Calculated properties

[GGA-PBEsol] cubic barium titanate (space group #221): formation energy = -3.22 eV per atom [experiment: BaTiO3 (P4mm): formation enthalpy = -1659.8 kJ/mol (298 K)]
[GFN1-xTB (tight binding)] ZrGeSi4N8 (space group Pm) (remark: doubtful: the cell is unstable against strain in DFT): bulk modulus = 126 GPa
[PET-OMat-S (machine-learned potential)] LaGa2 (space group #191) (remark: without LO-TO splitting): highest zone-center phonon frequency = 233 cm⁻¹
[vdW-DF-cx] CsRbFCl (space group #99), +1.5% uniaxial strain parallel to [110]: volume = 33.9 Å³ per atom
[EAM (force field)] Fe3Co2Ni (space group #123): volume = 11.4 Å³ per atom
[LDA+SOC] NbWS2Se2, free-standing 2D crystal, +1.6% in-plane biaxial strain (remark: doubtful): work function = 5.72 eV
[GGA-PBE] Rb2Mg2SbBi (space group #99) (remark: without LO-TO splitting): highest zone-center phonon frequency = 243 cm⁻¹
[LDA] VBN2 (space group P-6m2) (remark: not the ground state; doubtful: it relaxed to a cell whose proportions differ from the given one's by over 8%): net magnetic moment = 0.00 μB per atom
[GGA-PBE] In3AlAs4 (space group R3m): volume = 28.0 Å³ per atom
[PW91] Pd2GeSi (space group #31): density of states within about 0.2 eV of the Fermi level = 0.245 states/eV per atom
[GGA-PBEsol] CuRh2N2Cl2 (space group R3m): volume = 13.7 Å³ per atom
[GGA-PBE] Al3P2As (space group P3m1): elastic constant C13 = 38.79 GPa, elastic constant C33 = 154.2 GPa, elastic constant C44 = 39.34 GPa
[PET-OMat-S (machine-learned potential)] ThRh2Si2 (space group I4/mmm), +2.4% biaxial strain in the (100) plane, other dimensions held: lowest optical phonon at the zone centre (negative if imaginary) = 94.96 cm⁻¹
[LDA] MoReS4 (space group #187): density of states within about 0.2 eV of the Fermi level = 0.608 states/eV per atom
[GFN1-xTB (tight binding)] W3NbS8 (space group P-6m2): elastic constant C33 = 86.12 GPa, elastic constant C44 = 6.49 GPa
[GGA-PBEsol] wurtzite gallium nitride (space group #186): shear modulus (Hill average) = 106.9 GPa, Young's modulus (Hill average) = 270.6 GPa, elastic constant C11 = 350.2 GPa, elastic constant C12 = 134.8 GPa, elastic constant C13 = 95.56 GPa [experiment: shear modulus = 120 GPa (isotropic average), Young's modulus = 294 GPa, C11 = 390 GPa (single crystal, 300 K), C12 = 145 GPa (wurtzite, single crystal, bulk), C13 = 106 GPa (wurtzite)]